CoCd₄In₇Sn₄As₁₆ in I4̄
functional: r2SCAN+rVV10
net magnetic moment μ: 0.1 μB per atom

fcc lanthanum(331) slab in Fm3̄m
functional: r²SCAN
surface energy: 0.8 J m⁻²

YAl(111) slab in Pm3̄m
functional: r²SCAN
workfunction: 3.6 eV

HfZr₂N₃ in P3̄m1
functional: r2SCAN+rVV10
shear modulus: 164 GPa
Young's modulus: 411 GPa

In₄SnSe₄ in Pa3̄
functional: r²SCAN
cell volume per atom: 30 A^3/atom

CaAsS₃ in C2/m
functional: r2SCAN+rVV10
depth of the hole polaron level: 0.67 eV
stabilisation energy of the self-trapped hole relative to the delocalised hole: 0.23 eV

CrOF in Pmmn
functional: r2SCAN+U+rVV10
E_exf: 26.7 meV/Å²

ScNiSi₃ in Cmmm
functional: r2SCAN+rVV10
elongation of the Wulff shape: 1.2
flatness of the equilibrium crystal habit: 1.056
average surface energy of the equilibrium crystal shape: 1.77 J m⁻²
energy of formation for a particle 5 nanometres in size: -0.438 eV per atom
Wulff shape sphericity Ψ: 0.92

CuHg₂AlS₄ in I4̄
functional: r2SCAN+rVV10
shear modulus: 23 GPa
Young's modulus: 62 GPa

Zn2GaPN4 in Pmn21
functional: r2SCAN+rVV10
computed band gap: 2.6 eV

cubic perovskite barium zirconate, ISPIN = 1
functional: r²SCAN
cell volume per atom: 15 A^3/atom
lab value: BaZrO3 (Pm-3m): volume = 14.73 Å³/atom (diffraction)

barium hexafluoronickelate(IV) in R3̄m
functional: HSE06
computed E_g^dir: 4.03 eV
computed E_g (with SOC): 4.03 eV

CuGaTeSe in I2₁2₁2₁, titanium-on-gallium substitution (TiGa)
functional: r2SCAN+rVV10, against HSE06's band edges
donor energy level below the bottom of the conduction band: 0.73 eV
acceptor level position above E_v: 1.22 eV
deepest defect energy level (above the VBM or below the CBM, whichever is closer): 0.50 eV

6H-silicon carbide in P6₃mc, sulfur in an interstitial position (Sᵢ)
functional: the study of a defect in DD-RSH-CAM (with r2SCAN's lattice and size correction)
E_C − E_D (DD-RSH-CAM): 2.21 eV
DD-RSH-CAM depth of the defect's deepest level from the nearer band edge: 0.94 eV

SrCu₂GeS₄ in P3₂21
functional: DD-r2SCANH with spin-orbit coupling
computed band gap: 2.5 eV
lab value: SrCu2GeS4 (trigonal): band gap = 2.8 eV

iron(III) fluoride in Fd3̄m
functional: r2SCAN+U
cell volume per atom: 17 A^3/atom
lab value: volume = 17.20 Å³/atom (diffraction)

MnCr₂O₈ in P3̄
functional: r2SCAN+rVV10
K_0: 31 GPa

Sr₂Pt₈As in Amm2
functional: r²SCAN
density: 14.36 g/cc
energy relative to competing phases: -22 meV per atom
cohesive energy: 5.42 eV per atom
DOS(E_F): 0.46 per eV per atom

LiNi3O4 in P-1
functional: r²SCAN
remark: the magnetic order is undecided
maximum on-site magnetic moment: 1.61 μB
magnetic polarization J: 0.17 T
absolute DOS spin polarization at E_F: 100 %
energy of the lowest non-ferromagnetic order relative to the ferromagnetic state: -63 meV per magnetic atom

Ti₂VO₅ in C2/c
functional: r2SCAN+U
formation energy of a surface O vacancy: 4.08 eV

Hg1201 in P4/mmm
functional: r²SCAN
formation energy per atom: -1.8 eV per atom

ordered GeSe₀.₇₅S₀.₂₅ in Pm
functional: HSE06
formation energy per atom: -0.2 eV per atom

Cu₂MgSiTe₄ in I4̄
functional: DD-r2SCANH with spin-orbit coupling
lowest direct band-to-band transition energy minus band gap in DD-r2SCANH: 0.18 eV

Mg₂TeO₅ in C2/c
functional: G0W0@r2SCAN
computed direct–fundamental quasiparticle gap difference (G₀W₀, electron–hole interaction neglected): 0.14 eV

Hg₂Ge₂As₃P in C2
functional: r²SCAN
density: 6.77 g/cc
energy relative to competing phases: 40 meV per atom
cohesive energy: 2.59 eV per atom
DOS(E_F): 0.00 per eV per atom

Cs₃Hg₂MnCl₉ in P3̄m1
functional: HSE06
computed E_g^dir: 1.57 eV
computed E_g (with SOC): 1.07 eV

YIr3 in R-3m, (11-26) surface
functional: r²SCAN
surface energy: 2.1 J m⁻²

platinum digermanide in Fm3̄m
functional: r²SCAN
shear modulus: 12 GPa
Young's modulus: 34 GPa

V₅B₆ in Cmmm
functional: PBEsol
K_0: 293 GPa

Ca2Cu2Ga in Immm, (001) surface
functional: r²SCAN
r²SCAN ΔE_ads(H): -0.547 eV
CO adsorption energy using the regularized-restored SCAN (r²SCAN) functional: -1.18 eV
E_ads(H) − E_ads(CO) (r²SCAN): 0.64 eV

Ga₂VO₄ in Imma
functional: r2SCAN+U
cell volume per atom: 10 A^3/atom

Hf₃Cu₂Ge₃(130) slab in Cmcm
functional: RPBE
remark: on (130), with the saddle 0.91 eV below the gas
activation barrier E_a for dissociating gaseous CO₂ on the surface, calculated with the RPBE functional: 0.00 eV